Calculated properties

[DFT (PBEsol)] Ba3Sc2Cu2O5S2 (I4/mmm), -0.5% biaxial strain in the (110) plane: mean atomic volume = 16.1 Å^3/atom
[vdW-DF-C09] HfAu4Zn (F-43m): mean atomic volume = 18.3 Å^3/atom
[PET-OMat-S (machine-learned potential)] Co3Ni3In2 (R3m): mean atomic volume = 13.2 Å^3/atom
[MACE-MPA-0 (machine-learned potential)] Ru4PtNi (Pm), Amm2 order: mean atomic volume = 13.6 Å^3/atom
[DFT (r2SCAN)] LiAlS2 (I-42d): mean atomic volume = 19.7 Å^3/atom
[SevenNet-0 (machine-learned potential)] Al7P2As3Bi2 (R3m), -0.8% biaxial strain in the (0001) plane: mean atomic volume = 24.7 Å^3/atom
[MS-B86bl] Nb5Ir (Cmmm), at 12 GPa: mean atomic volume = 16.2 Å^3/atom
[N12] MgIn5O8 (F-43m): mean atomic volume = 13.4 Å^3/atom
[DFT (PBEsol)] IrCuO4 (I4_1md): mean atomic volume = 10.1 Å^3/atom
[DFT (PBEsol)] ordered YTa0.5Nb0.5Sn (P-4m2): mean atomic volume = 23.1 Å^3/atom
[DFT (r2SCAN)] Ag2HgSnS2Se2 (C2): mean atomic volume = 26.4 Å^3/atom
[DFT (PBEsol)] Zr2VSi2 (P4/mbm): mean atomic volume = 16.6 Å^3/atom
[r2SCAN+SOC] UNi4Zn (F-43m), +0.8% biaxial strain in the (001) plane: mean atomic volume = 13.2 Å^3/atom
[HISS] N-Nb2O5 (C2/m), +1% biaxial strain in the (001) plane: mean atomic volume = 14.0 Å^3/atom [measured: unstrained Nb2O5 (C2/c): volume 11.91 Å³/atom (diffraction)]
[mBEEF] Fe4Ti3Si (Im-3m), at 10 GPa: mean atomic volume = 11.4 Å^3/atom
[MACE-MPA-0+D3(BJ) (machine-learned potential)] S (P3_221): mean atomic volume = 25.7 Å^3/atom [measured: S (Fddd): volume 25.32 Å³/atom (diffraction)]
[DFT (PBEsol)] Zr2NbGe2 (P4/mbm): mean atomic volume = 18.0 Å^3/atom
[DFT (PBEsol)] Li3YAs2 (P-3m1): mean atomic volume = 17.0 Å^3/atom
[DFT-LDA] β-USi2 (P6/mmm), +3% biaxial strain in the (10-10) plane: mean atomic volume = 17.5 Å^3/atom [measured: unstrained USi2 (P6/mmm): volume 20.08 Å³/atom (diffraction)]
[DFT (r2SCAN)] Zn4Se2STe (I-42m): mean atomic volume = 23.2 Å^3/atom
[PET-MAD-S 1.6 (machine-learned potential)] OsSn2 (I4/mcm), -3% uniaxial strain along [100]: mean atomic volume = 19.4 Å^3/atom
[CHGNet 0.3.0 (machine-learned potential)] wolframite-type InVO4, +2% biaxial strain in the (100) plane: mean atomic volume = 11.8 Å^3/atom [measured: unstrained InVO4 (Cmcm): volume 13.53 Å³/atom (diffraction)]
[DFT (PBEsol)] Hf3Al5 (Pmmm): mean atomic volume = 17.6 Å^3/atom
[DFT (PBEsol)] NiRhAl2 (Fm-3m): mean atomic volume = 12.6 Å^3/atom